Calculated properties

- Ti4Mo5Al (P4/mmm): PET-OMat-S (machine-learned potential) (remark: without LO-TO splitting) maximum zone-center phonon frequency (no LO-TO splitting) 347 cm^-1
- ZnHgCd4Se6 (P3m1, trigonal): Stillinger-Weber (force field) (remark: without LO-TO splitting) maximum zone-center phonon frequency (no LO-TO splitting) 309 cm^-1
- NbTiSb (Pnma, orthorhombic): PET-OMat-S (machine-learned potential) (remark: without LO-TO splitting) maximum zone-center phonon frequency (no LO-TO splitting) 281 cm^-1
- Ga2V6C (P4/mmm, tetragonal): PET-OMat-S (machine-learned potential) (remark: without LO-TO splitting) maximum zone-center phonon frequency (no LO-TO splitting) 692 cm^-1
- Sn3SeTe2 (I4/mmm, tetragonal): DFT-r2SCAN (remark: without LO-TO splitting) maximum zone-center phonon frequency (no LO-TO splitting) 102 cm^-1
- ordered Al0.5In1.5Ga2N3Sb (Pm, monoclinic): PET-OMAD-S (machine-learned potential) (remark: without LO-TO splitting) maximum zone-center phonon frequency (no LO-TO splitting) 689 cm^-1
- HgZn2Te3 (P1, triclinic): Stillinger-Weber (force field) (remark: without LO-TO splitting) maximum zone-center phonon frequency (no LO-TO splitting) 239 cm^-1
- C4H9Cl2F3O3PTeSb (P2_1/c, monoclinic): SevenNet-l3i5+D3(BJ) (machine-learned potential) (remark: without LO-TO splitting) maximum zone-center phonon frequency (no LO-TO splitting) 3076 cm^-1
- SnMgSSe, sheet, +0.75% biaxial strain in its plane: DFT-r2SCAN (remark: without LO-TO splitting) maximum zone-center phonon frequency (no LO-TO splitting) 433 cm^-1
- CdLiCsF6 (P-31c, trigonal): PET-MAD-S 1.6 (machine-learned potential) (remark: without LO-TO splitting) maximum zone-center phonon frequency (no LO-TO splitting) 475 cm^-1
- TaAsSe (P4/nmm, tetragonal): MACE-MPA-0 (machine-learned potential) (remark: without LO-TO splitting) maximum zone-center phonon frequency (no LO-TO splitting) 217 cm^-1
- TiCaCl6 (R-3, rhombohedral): DFT-PBEsol (remark: without LO-TO splitting) maximum zone-center phonon frequency (no LO-TO splitting) 330 cm^-1
- NbIr2 (C2/m): MACE-MPA-0 (machine-learned potential) (remark: without LO-TO splitting) maximum zone-center phonon frequency (no LO-TO splitting) 197 cm^-1
- Al2Bi3Lu3N (Fmm2, orthorhombic): PET-MAD-S 1.6 (machine-learned potential) (remark: without LO-TO splitting) maximum zone-center phonon frequency (no LO-TO splitting) 692 cm^-1
- Al3MgEu (I-4m2, tetragonal): SevenNet-0 (machine-learned potential) (remark: without LO-TO splitting) maximum zone-center phonon frequency (no LO-TO splitting) 336 cm^-1
- ordered PbHgSe0.5Te1.5 (Pmm2, orthorhombic): PET-MAD-S 1.6 (machine-learned potential) (remark: without LO-TO splitting) maximum zone-center phonon frequency (no LO-TO splitting) 107 cm^-1
- GaNi2Co (P4/mmm, tetragonal), -3% biaxial strain in the (001) plane: DFT-r2SCAN (remark: without LO-TO splitting) maximum zone-center phonon frequency (no LO-TO splitting) 301 cm^-1
- LiCaGe (P6_3/mmc, hexagonal): DFT-PBEsol (remark: without LO-TO splitting) maximum zone-center phonon frequency (no LO-TO splitting) 403 cm^-1
- V2WTiC4 (C2/m, monoclinic): PET-OMat-S (machine-learned potential) (remark: without LO-TO splitting) maximum zone-center phonon frequency (no LO-TO splitting) 710 cm^-1
- TaW2Mo8 (C2/m): EAM (force field) (remark: without LO-TO splitting) maximum zone-center phonon frequency (no LO-TO splitting) 261 cm^-1
- beta-InSe (P63/mmc): HSE06+D3 (remark: without LO-TO splitting) maximum zone-center phonon frequency (no LO-TO splitting) 230 cm^-1 [measured: highest zone-centre phonon = 227 cm⁻¹ (micro-Raman at room temperature)]
- LaBaNSe (Pca2_1, orthorhombic): MACE-MPA-0 (machine-learned potential) (remark: without LO-TO splitting) maximum zone-center phonon frequency (no LO-TO splitting) 463 cm^-1
- Al2GaP3 (P3m1, trigonal): GFN1-xTB (tight binding) (remark: without LO-TO splitting) maximum zone-center phonon frequency (no LO-TO splitting) 390 cm^-1
- NiRh8 (I4/mmm, tetragonal): SevenNet-l3i5 (machine-learned potential) (remark: without LO-TO splitting) maximum zone-center phonon frequency (no LO-TO splitting) 203 cm^-1